DFT results

According to DFT-r2SCAN, In1 N3 Sc2 (Immm) (-3.6% uniaxial deformation along [100]) has a cell volume per atom of 11.6 Å3/atom.
When NiZn (P4/mmm) is measured, the volume is 12.19 Å³/atom (diffraction). At the optB88-vdW level, L10 NiZn (P4/mmm) shows a cell volume per atom of 12.1 Å3/atom.
According to PET-OMat-S (machine-learned potential), Cs2AuScI6 (P4/mmm) has a cell volume per atom of 44.9 Å3/atom.
According to PET-MAD-S 1.6 (machine-learned potential), Au1 Cu2 (I4/mmm) (+0.5% uniaxial deformation along [110]) has a cell volume per atom of 13.5 Å3/atom.
According to DFT-r2SCAN, Lu1 S4 V1 (I4_1/amd) (-1% uniaxial deformation along [110]) has a cell volume per atom of 23.1 Å3/atom.
At the PBE+D3(BJ) level, Ba1 Te6 Zr1 (Amm2) (ε_biax = -1.5% in the (001) plane) shows a cell volume per atom of 29.7 Å3/atom.
According to DFT (LDA), Nb5 P6 Ta1 (Cm) has a cell volume per atom of 15.4 Å3/atom.
According to vdW-DF-C09, Nb2 O10 Sb1 Ta1 (Pm) has a cell volume per atom of 14.1 Å3/atom.
According to DFT-PBEsol, Bi1 H6 K1 Mg1 (P3m1) has a cell volume per atom of 14.7 Å3/atom.
At the DFT-PBEsol level, Al1 Ga1 In1 P3 (P3m1) shows a cell volume per atom of 21.9 Å3/atom.
At the DFT-PBEsol level, C3 Si2 (I-4m2) (-2.4% uniaxial deformation along [001]) shows a cell volume per atom of 9.3 Å3/atom.
Measurements on unstrained NaO4I (I41/a) find a volume of 14.18 Å³/atom (diffraction). According to DFT (LDA), NaO4I (I41/a) (-1.2% uniaxial strain along [110]) has a cell volume per atom of 12.7 Å3/atom.
According to DFT-PBEsol, HgZn2Sn (F-43m) (at 2 GPa) has a cell volume per atom of 19.7 Å3/atom.
According to GFN1-xTB (tight binding), ordered Sn0.875Si0.125 (P-43m) has a cell volume per atom of 32.5 Å3/atom.
At the DFT-PBEsol level, Ag2 Ni1 Pd1 (Pmmm) (ε_biax = -0.8% in the (010) plane) shows a cell volume per atom of 14.6 Å3/atom.
In experiments on Ni3 Sn4 (C2/m), the volume is 17.86 Å³/atom (diffraction). At the PET-OMAD-S (machine-learned potential) level, Ni3 Sn4 (C2/m) shows a cell volume per atom of 17.4 Å3/atom.